First-principles data

monoclinic GaB3N2Sb2 in Pm by MVS => density of states N(E) averaged over approximately EF ± 0.2 eV 0.233 states/eV per atom
monoclinic CoPtAl2 in P21, uniaxial strain ∥ [100]: -0.75% by PET-OMat-S (machine-learned potential) => volume per atom 13.5 A^3/atom
orthorhombic TaTiNb5Pd in Immm, uniaxial strain ∥ [100]: +2.4% by r2SCAN => largest Pd–ligand distance in the first coordination shell 2.829 Å, ⟨ε⊥⟩ -0.915 %
trigonal Zn3STe2 in P3m1 by PBEsol => bulk modulus B0 56 GPa
CH4N2O in P21212, at 1 GPa by PET-MAD-S 1.6+D3(BJ) (machine-learned potential) => volume per atom 7.6 A^3/atom
triclinic C6H8I4Hg2N2 in P-1 by HSE06+D3 => volume per atom 18.8 A^3/atom
MoZrSeTe3 in P3m1 by HSE06 => calculated band gap Eg 0.00 eV
Mg3NbAu4 in P4/mmm, -1% biaxial strain in the (001) plane by MS-PBEl => volume per atom 17.2 A^3/atom
orthorhombic PbCa3S4 in Cmmm by HSE06 => calculated Eg (direct) 3.324 eV
orthorhombic niobium disilicide (NbSi2) in Cmcm by OFR2 => density of states N(E) averaged over approximately EF ± 0.2 eV 0.403 states/eV per atom
alpha-plumbous oxide by rev-vdW-DF2 => formation enthalpy -1.24 eV atom⁻¹; vs observed: formation enthalpy = -218.99 kJ/mol (α, red, tetragonal, 298.15 K)
CsNa2Cl3 in P-3m1 by HSE06 => electron band mass 0.43 m₀
cubic DyCuPb in F-43m by PBEsol => stiffness matrix element C12 37.65 GPa, stiffness matrix element C44 26.04 GPa, maximum local spin moment 4.737 μB, VRH Poisson's ratio 0.293, polycrystalline longitudinal elastic wave velocity vl 3.218 km s⁻¹, aggregate shear-wave velocity VS 1.742 km s⁻¹
monoclinic MgIn2Se2Te2 in C2 by LDA (remark: doubtful) => hole effective mass (harmonic mean over directions) 0.250 m₀
triclinic C6H8O4 in P1, (010) biaxial strain, ε∥ = +3.6%, ε⊥ = 0 by rVV10 => energy relative to the unstrained structure 3.321 meV atom⁻¹, half-trace of the in-plane stress tensor (compression negative) 1.500 GPa
tetragonal YC2 in I4/mmm, +1% uniaxial strain along [110] by r2SCAN => lattice constant a 3.690 Å, unit-cell edge length c 6.183 Å, calculated density 4.456 g/cm³, avg. NN distance rNN 1.677 Å, shortest bond length from Y to its first coordination sphere 2.445 Å, largest Y–ligand distance in the first coordination shell 2.704 Å; vs observed: unstrained YC2 (I4/mmm): a = 3.664, c = 6.169 Å (diffraction); unstrained YC2 (tetragonal, I4/mmm): density = 4.53 g/cm³
orthorhombic YCo2In in Pmma by PBEsol+DMFT => largest paramagnetic-state d-shell local moment at long times 0.914 μB, maximum instantaneous local moment of a d shell 1.630 μB, m*/m_band 2.427
Ag2NiGeSe4 in I-4, spins alternating (001) planes by HISS => total magnetic moment per atom 0.00 μB/atom
trigonal Mg2NiO3 in P-3m1 by PBEsol => volume per atom 9.2 A^3/atom
orthorhombic In2AlBAs4 in Amm2 by PBEsol => formation enthalpy -0.02 eV atom⁻¹
triclinic C6H8Cl4Hg2N2 in P-1 by PET-MAD-S 1.6+D3(BJ) (machine-learned potential) => isotropic shear modulus μ (Hill approximation) 4.70 GPa, Young's modulus (Voigt–Reuss–Hill average) 12.56 GPa, VRH Poisson's ratio 0.337
orthorhombic MnInSi in Pnma by PBEsol => Debye temperature ΘD from the average sound velocity 376.4 K
VPt2Ge in I4/mmm by PBEsol+DMFT (remark: not the ground state) => largest paramagnetic-state d-shell local moment at long times 1.420 μB, maximum instantaneous local moment of a d shell 2.233 μB
γ-calcium orthosilicate by r2SCAN => electron band mass 0.57 m₀